First-principles data

At the r²SCAN+D3(BJ) level, a sheet of Cu2WP2Cl2 (Fmm2) (1 layer) (remark: doubtful) shows an ionization energy of 4.61 eV.
According to HSE06, a freestanding sheet of PtSe₂Te₂Ti (remark: doubtful) has an ionization energy of 5.12 eV.
According to HSE06, a (112̄0) slab of AlAsGaSb (R3m) (8.4 Å thick film) has an ionization energy of 5.29 eV.
According to rev-vdW-DF2, a sheet of orthorhombic GeS (Pnma) (2 layers) has an ionization energy of 5.09 eV. Experimentally, GeS (orthorhombic layered, Pnma) has an ionisation energy of 5.74 eV (XPS).
According to PBE, a (001) slab of silicon (C2/m) (7.9-Å-thick slab passivated with hydrogen) has an ionization energy of 4.91 eV.
At the HSE06@PBE level, a sheet of Ga3SeS2 (C2/m) (2 layers) shows an ionization energy of 6.18 eV.
According to HSE06, a (112̄0) slab of ScInAl₂N₄ (scandium indium aluminum nitride) (P3m1) (5.0 Å thick film) has an ionization energy of 5.31 eV.
At the PBE+D3(BJ) level, a freestanding sheet of GaInSSe (P3m1) (3-layer-thick film) (remark: doubtful) shows an ionization energy of 5.71 eV.
At the r2SCAN level, a sheet of BN (P-6m2) (2 layers) (remark: doubtful) shows an ionization energy of 6.10 eV.
According to RPBE, a (0001) slab of indium(III) sulfide (R3̄c) (11.7 Å thick film) has an ionization energy of 6.69 eV.
According to PBE, a freestanding sheet of Cr₂GeSnTe₆ (remark: doubtful) has an ionization energy of 4.86 eV.
At the optB88-vdW level, a freestanding sheet of BiSbSeTe₂ (R3m) (3-layer-thick film) (remark: doubtful) shows an ionization energy of 4.58 eV.